BaBe2Sb2 in I4/mmm by DFT-r2SCAN => mean atomic volume 24.6 Å^3/atom
germanium carbide (GeC) in No. 166 by SCAN+rVV10 => mean atomic volume 12.2 Å^3/atom
Ta₄CN₃ in No. 25 by DFT-HSE06 => calculated VBM–CBM gap 0.00 eV
YAgZnAl₂ in No. 107 by N12 => E_form -0.35 eV per atom
W₄Si₇Ge in No. 44 by PET-OMAD-S (machine-learned potential) => transverse elastic wave velocity in the polycrystal 4.014 km s⁻¹, elastic Debye temperature θD 552.5 K
ZrWVN₂ in No. 9 by PBEsol+DMFT => largest local d moment surviving at long times in the paramagnet 0.263 μB, largest equal-time local magnetic moment of any d shell 1.808 μB, quasi-particle mass in units of the bare band mass 1.216
Nb₆As₅P in No. 189, in the Mo₆As₅P lattice by WC => DOS within ~0.4 eV of EF 0.308 states/eV per atom
CaMgAgY in No. 216 by DFT-HSE06 => DOS within ~0.2 eV of EF 0.631 states/eV per atom, ⟨vF⟩ 5.575 10⁵ m/s
Ca2SnO4 in Pbam, at 12 GPa by DFT-PBEsol => mean atomic volume 11.9 Å^3/atom [measured: Ca2SnO4 (Pbam) at ambient pressure: volume 13.02 Å³/atom (diffraction)]
Ta₂SbAsO₁₀ in No. 81 by DFT-PBEsol => E_form -2.00 eV per atom
CaRhCoP₂ in No. 119, under +1.5% shear between [110] and [001] by DFT-r2SCAN => wavenumber of the lowest-lying optical phonon at the Brillouin zone centre (negative if imaginary) 146.4 cm-1
LaY₃Pd₄O₁₀ in No. 6, ε_biax = +1.2% in the (001) plane by DFT-PBEsol => strain energy 2.572 meV per atom, direction-averaged in-plane stress σip (positive for tension) 2.661 GPa
NaBiSeTe in R3m by WC => E_form -0.62 eV per atom
Cs₄RbAgO₂Te in No. 123 by AM05 (remark: doubtful: it includes the strain energy of another functional's geometry) => formation energy referenced to the P4/mmm phases of Cs₅AgO₂Te and Rb₅AgO₂Te 5.944 meV per atom
HgBe₃S₂Se₂ in No. 25, ε_biax = +0.8% in the (001) plane by DFT-r2SCAN => d_max from Se to its first coordination shell 2.255 angstrom, strain perpendicular to the (001) plane -0.720 %
NaMgCuF₆ in No. 149 by vdW-DF-C09 => net magnetization 0.22 Bohr magnetons per atom
CdSn₃Se₄ in No. 123 by DFT-r2SCAN => DOS within ~0.2 eV of EF 0.073 states/eV per atom
LiS₈ in No. 2, P = 4.5 GPa by rVV10 => wavenumber of the lowest-lying optical phonon at the Brillouin zone centre (negative if imaginary) 54.65 cm-1
SbInTe₂ in No. 166 by DFT-PBEsol => mean atomic volume 30.8 Å^3/atom
K₃WS₄ in No. 217 by MS-B86bl => mean atomic volume 31.3 Å^3/atom
MgIn2P2 in P63/mmc by PET-OMat-S (machine-learned potential) => wavenumber of the lowest-lying optical phonon at the Brillouin zone centre (negative if imaginary) 32.36 cm-1
Sc₄AgAl₃ in No. 47 by PET-OMAD-S (machine-learned potential) => compression modulus 76 GPa
Na₂SiN₂ in No. 12, in the Na₂CN₂ lattice by DFT-HSE06 => calculated VBM–CBM gap 2.35 eV
PdSn in Pnma by AM05 => DOS within ~0.2 eV of EF 0.237 states/eV per atom
MgAgInTe₃ in No. 8 by DFT-PBEsol => electron band mass 0.07 mₑ
Mg₂PtCu in No. 225 by WC => E_form -0.49 eV per atom
Ca4SbCl5 in Immm by DFT-r2SCAN => wavenumber of the lowest-lying optical phonon at the Brillouin zone centre (negative if imaginary) 45.60 cm-1, average ε∞ 3.877, direction-averaged n(0) 1.969
HfTiO4 in I-4m2 by DFT-PBEsol => calculated minimum vertical band gap 2.526 eV
NbZrMo₄ in No. 216 by DFT-r2SCAN => DOS within ~0.2 eV of EF 0.615 states/eV per atom
La₄Pt₂Zn₃Ag₃ in No. 42 by rev-vdW-DF2 => DOS within ~0.4 eV of EF 0.719 states/eV per atom
Sc2InGaO6 in P-3m1 by DFT (LDA) (remark: doubtful: it includes the strain energy of another functional's geometry) => E_form -2.81 eV per atom
Ca2PI in R-3m by PET-OMAD-S (machine-learned potential) (remark: without LO-TO splitting) => ω_max(Γ) 252 cm-1